Simulation summary

1. CsBePO4 in Pnma, orthorhombic, n-type carriers: HSE06 + spin-orbit coupling thermopower at 600 K for a doping level of 1e+18 cm⁻³ -486 μV K⁻¹, thermopower at 600 K for a doping level of 1e+19 cm⁻³ -291 μV K⁻¹, thermopower at 600 K for a doping level of 1e+20 cm⁻³ -120 μV K⁻¹
2. MoN2 in P6_3/mmc, hexagonal: HSE06 + spin-orbit coupling a-axis electrical conductivity per relaxation time σ/τ of the undoped material at 900 K 0.0020 ×10¹⁸ per Ω m s, relaxation-time-normalized electrical conductivity of the undoped crystal parallel to the c axis at 900 K 0.0010 ×10¹⁸ per Ω m s
3. cubic ZnIn2S4: r²SCAN optical permittivity ε_opt 6.51, ε_ion 6.44, refractive index (RI) 2.55, birefringence δ 0.000, reflectance R (hν < Eg) 0.191, high-frequency polarizability α∞ 23.3 Å³ per formula unit; vs experiment: ZnIn2S4 (R3m): refractive index = 2.5 (single crystal, at 480 nm, interference fringes at 10 micrometre wavelength); ZnIn2S4 (layered): electronic permittivity = 6 (in the basal plane, 300 K, infrared)
4. Gd5Y3O12 in I212121: r²SCAN rms displacement of Gd along the a axis at 298 K 0.063 angstrom, rms vibrational amplitude of Gd in the b direction at 298 K 0.063 angstrom, rms vibrational amplitude of gadolinium in the c direction at 298 K 0.063 angstrom, rms displacement of Y along the a axis at 298 K 0.065 angstrom, rms vibrational amplitude of Y in the b direction at 298 K 0.065 angstrom, rms vibrational amplitude of yttrium in the c direction at 298 K 0.065 angstrom